Calculated properties

| compound | symmetry | system | theory | remark | result | measured |
|---|---|---|---|---|---|---|
| Ca2Ga2O5 | Ima2 | Pb substituting for Ca, 1 in 8 | HSEsol | - | calculated widest gap near the Fermi level 3.777 eV; calculated gap between filled and empty levels 3.777 eV | - |
| monoclinic FePO4 | C2 | - | DD-RSH-CAM | - | calculated widest gap near the Fermi level 8.021 eV; calculated gap between filled and empty levels 8.021 eV; largest spin moment on one atom 4.303 μB | FePO4 (Pnma): ordered moment 4.15 μB (for Fe, at 2 K, by neutron diffraction, on a powder) |
| trigonal TlAlMo2O8 | P-3m1 | neutral oxygen vacancy defect (Vac(O)) (2-fold site), 36 atoms per supercell | OFR2 | - | calculated widest gap near the Fermi level 2.531 eV; calculated gap between filled and empty levels 1.390 eV | - |
| monoclinic Bi2InSe4I | C2/m | neutral krypton interstitial (Kr(i)), 24 atoms per supercell | evGW0@r2SCAN | - | calculated widest gap near the Fermi level 1.542 eV; calculated gap between filled and empty levels 1.542 eV | - |
| tetragonal ZrGeO4 | I41/a | rhenium-for-germanium substitution (Re(Ge)), substitution level 1/8 | HSE06 hybrid DFT | - | calculated widest gap near the Fermi level 2.676 eV; calculated gap between filled and empty levels 1.726 eV; net spin moment of the cell 1 μB; largest spin moment on one atom 0.526 μB | - |
| monoclinic K2Cr2O7 | C2/c | vanadium-for-chromium substitution, substitution level 1/8 | HSE06 hybrid DFT | - | calculated widest gap near the Fermi level 2.603 eV; calculated gap between filled and empty levels 2.603 eV; net spin moment of the cell 1 μB; largest spin moment on one atom 0.772 μB | - |
| In2AlP3 | C222 | neutral Al interstitial, 24-atom cell | SCAN+rVV10 | - | calculated widest gap near the Fermi level 0.487 eV; calculated gap between filled and empty levels 0.000 eV | - |
| triclinic W8Sn4TeS15Se8 | P1 | - | optB88-vdW | - | calculated widest gap near the Fermi level 0.347 eV; calculated gap between filled and empty levels 0.347 eV | - |
| tetragonal K2OsO2Cl4 | I4/mmm | tellurium-for-chlorine substitution (Te(Cl)), substitution level 1/16 | DFT (PBEsol) | doubtful | calculated widest gap near the Fermi level 0.461 eV | - |
| monoclinic Mg2Cd5STe6 | Cm | - | GW (G0W0@PBEsol) | - | calculated widest gap near the Fermi level 1.515 eV; calculated gap between filled and empty levels 1.515 eV | - |
| GaAl5P3As3 | Pmm2 | neutral P-on-Al antisite (site 5 of 5), 24-atom cell | DFT-LDA | - | calculated widest gap near the Fermi level 0.412 eV; calculated gap between filled and empty levels 0.000 eV | - |
| YbBO3 | R-3c | - | TASK | 4f levels left out | calculated widest gap near the Fermi level 7.652 eV; calculated gap between filled and empty levels 7.652 eV | - |